First-principles data

At the r2SCAN meta-GGA level, NbTi3O8 in P6_3mc (remark: doubtful) shows a density of states within about 0.4 eV of the Fermi level of 0.318 states/eV per atom.
At the WC level, Ti8C5 in R-3m (remark: doubtful: the average over energy may be far from the value at the Fermi level itself, and can even change the other way) shows a density of states within about 0.4 eV of the Fermi level of 0.506 states/eV per atom.
At the r2SCAN meta-GGA level, WSTe in Pm shows a density of states within about 0.4 eV of the Fermi level of 0.245 states/eV per atom.
At the revTPSS level, cementite-type Pd3P (+1.6% [010] uniaxial strain, lateral dimensions fixed) shows a density of states within about 0.4 eV of the Fermi level of 0.388 states/eV per atom.
At the revPBE level, TaW2Mo3C6 in P3m1 ((0001) biaxial strain, ε = +1.5%) shows a density of states within about 0.4 eV of the Fermi level of 0.300 states/eV per atom.
At the DFT (PBEsol) level, TaNbCN in R-3m (R-3m ordered phase, 38% dissimilar pairs) shows a density of states within about 0.4 eV of the Fermi level of 0.312 states/eV per atom and an energy relative to the R-3m order with 25% unlike pairs of -2.616 meV/atom.
At the vdW-DF2 level, Si2GeSn in Cm (+5.4% [010]/[100] shear strain) shows a density of states within about 0.4 eV of the Fermi level of 0.108 states/eV per atom.
At the DFT (PBEsol) level, Ru2Co2NiSi10 in R3m ((0001) biaxial strain, ε = +3%) shows a density of states within about 0.4 eV of the Fermi level of 0.408 states/eV per atom, an energy relative to the unstrained cell of 19.71 meV/atom and a mean in-plane stress, positive in tension of 6.869 GPa.
At the DFT-LDA level, Ga2Al4N3Sb3 in P3m1 (under 0.5 GPa pressure) shows a density of states within about 0.4 eV of the Fermi level of 0.291 states/eV per atom.
At the DFT (PBE) level, a two-dimensional crystal of NiO (nickel(II) oxide) shows a density of states within about 0.4 eV of the Fermi level of 0.892 states/eV per atom, a spin polarisation near the Fermi level of -34.77 % and a largest spin moment on one atom of 0.710 μB.
According to r2SCAN meta-GGA, LiNi2S4 in Fd-3m (remark: doubtful) has a density of states within about 0.4 eV of the Fermi level of 0.520 states/eV per atom.
At the WC level, SrMn2As2 in P-3m1 (ferromagnetically ordered) shows a density of states within about 0.4 eV of the Fermi level of 0.804 states/eV per atom, a spin polarisation near the Fermi level of -5.19 % and a largest spin moment on one atom of 2.267 μB. As measured, SrMn2As2 (trigonal CaAl2Si2-type, P-3m1) has an ordered moment of 3.6 μB (for Mn, neutron diffraction).